Q: What does DFT-PBEsol give for Fe2Co3Pt3 [P4mm] (-0.5% uniaxial strain along [100])?
A: The cell length c is 7.196 Å, the density is 14.49 g cm⁻³, the average distance from each atom to its closest neighbor is 2.511 Å, the shortest center-to-vertex distance in the Fe coordination polyhedron is 2.446 Å, the longest Fe bond length in the first coordination shell is 2.790 Å and the average strain perpendicular to the loading direction is 0.193 %.

Task: estimate the DFT-PBEsol result for MoW3O12 [P4] (biaxially strained by -2% in the (100) plane).
Answer: cell length c 7.764 Å, density 6.678 g cm⁻³, average distance from each atom to its closest neighbor 1.818 Å, shortest center-to-vertex distance in the Mo coordination polyhedron 1.732 Å, longest Mo bond length in the first coordination shell 1.896 Å and strain perpendicular to the (100) plane 0.534 %

Q: What does DFT-PBEsol give for Chevrel-phase SnMo6S8 (biaxially strained by +1.6% in the (10-10) plane)?
A: The cell length c is 11.52 Å, the density is 5.788 g cm⁻³, the average distance from each atom to its closest neighbor is 2.426 Å, the shortest center-to-vertex distance in the Mo coordination polyhedron is 2.379 Å, the longest Mo bond length in the first coordination shell is 2.761 Å and the strain perpendicular to the (10-10) plane is -1.746 %.
Measurements on unstrained SnMo6S8 (R-3) find a = 9.164, c = 11.38 Å (diffraction).

Task: estimate the DFT-PBEsol result for SnTiBiNaO6 [R3] (uniaxially strained by -1% along [11-20]).
Answer: cell length c 13.91 Å, density 6.733 g cm⁻³, average distance from each atom to its closest neighbor 2.049 Å, shortest center-to-vertex distance in the Sn coordination polyhedron 2.024 Å, longest Sn bond length in the first coordination shell 2.120 Å and average strain perpendicular to the loading direction 0.347 %

Q: What does DFT-PBE give for LiAsF6 [R-3] (biaxially strained by +3% in the (10-10) plane)?
A: The cell length c is 13.68 Å, the density is 3.023 g cm⁻³, the average distance from each atom to its closest neighbor is 1.810 Å, the shortest center-to-vertex distance in the F coordination polyhedron is 1.773 Å, the longest F bond length in the first coordination shell is 1.776 Å and the strain perpendicular to the (10-10) plane is -1.051 %.
When unstrained LiAsF6 (R-3) is measured, a = 5.016, c = 13.028 Å (powder XRD).

Q: What does DFT-PBE give for LaScAl2O6 [P-3m1] (+1% biaxial strain in the (10-10) plane)?
A: The cell length c is 11.65 Å, the density is 4.542 g cm⁻³, the average distance from each atom to its closest neighbor is 1.948 Å, the shortest center-to-vertex distance in the La coordination polyhedron is 2.366 Å, the longest La bond length in the first coordination shell is 2.368 Å and the strain perpendicular to the (10-10) plane is -1.218 %.

Task: estimate the DFT-PBE result for Nb3GeO8 [P4/mmm] (remark: doubtful).
Answer: cell length c 10.27 Å

Q: What does DFT-PBEsol give for HgK4P2 [R-3m] (remark: doubtful)?
A: The cell length c is 26.89 Å.
In the lab, it shows a = 5.671, c = 26.977 Å (diffraction).

Q: What does DFT-PBEsol give for Rb2TeCl3Br3 [R3m] (uniaxially strained by +1.5% along [11-20])?
A: The cell length c is 18.00 Å, the density is 3.680 g cm⁻³, the average distance from each atom to its closest neighbor is 2.847 Å, the shortest center-to-vertex distance in the Cl coordination polyhedron is 2.543 Å, the longest Cl bond length in the first coordination shell is 2.546 Å and the average strain perpendicular to the loading direction is -0.388 %.

Task: estimate the PBE+D3(BJ) result for WSTe [P-6m2] (uniaxially strained by +3.6% along [11-20]).
Answer: cell length c 12.88 Å, density 9.098 g cm⁻³, average distance from each atom to its closest neighbor 2.560 Å, shortest center-to-vertex distance in the S coordination polyhedron 2.431 Å, longest S bond length in the first coordination shell 2.465 Å and average strain perpendicular to the loading direction -0.646 %

Task: estimate the DFT-PBEsol result for In2AgNi [P2/m] (remark: doubtful).
Answer: cell length c 9.281 Å

Q: What does DFT-PBE give for Sr2TiVO6 [P4/mmm] (+0.8% biaxial strain in the (100) plane)?
A: The cell length c is 3.929 Å, the density is 5.096 g cm⁻³, the average distance from each atom to its closest neighbor is 2.108 Å, the shortest center-to-vertex distance in the Sr coordination polyhedron is 2.752 Å, the longest Sr bond length in the first coordination shell is 2.788 Å and the strain perpendicular to the (100) plane is -0.491 %.

Task: estimate the DFT-PBEsol result for Al3P2As [P3m1] (+2.25% biaxial strain in the (10-10) plane).
Answer: cell length c 9.813 Å, density 2.755 g cm⁻³, average distance from each atom to its closest neighbor 2.402 Å, shortest center-to-vertex distance in the P coordination polyhedron 2.392 Å, longest P bond length in the first coordination shell 2.414 Å and strain perpendicular to the (10-10) plane -1.508 %

Task: estimate the DFT (LDA) result for MnIn2TiO6 [P-6m2] (-1% uniaxial strain along [11-20]).
Answer: cell length c 11.95 Å, density 6.283 g cm⁻³, average distance from each atom to its closest neighbor 1.968 Å, shortest center-to-vertex distance in the O coordination polyhedron 1.901 Å, longest O bond length in the first coordination shell 2.216 Å and average strain perpendicular to the loading direction 0.353 %

Q: What does DFT-PBEsol give for Mg2SiO4 [P-3m1] (biaxially strained by +3% in the (10-10) plane)?
A: The cell length c is 4.934 Å, the density is 3.065 g cm⁻³, the average distance from each atom to its closest neighbor is 1.785 Å, the shortest center-to-vertex distance in the Mg coordination polyhedron is 2.087 Å, the longest Mg bond length in the first coordination shell is 2.296 Å and the strain perpendicular to the (10-10) plane is -2.083 %.
Measurements on unstrained Mg2SiO4 (forsterite, Pnma) find a density of 3.22 g/cm³ (theoretical density).

Q: What does DFT-PBEsol give for wurtzite SiGe [P63mc] (+1.6% biaxial strain in the (10-10) plane)?
A: The cell length c is 6.566 Å, the density is 3.808 g cm⁻³, the average distance from each atom to its closest neighbor is 2.408 Å, the shortest center-to-vertex distance in the Si coordination polyhedron is 2.408 Å, the longest Si bond length in the first coordination shell is 2.448 Å and the strain perpendicular to the (10-10) plane is -0.701 %.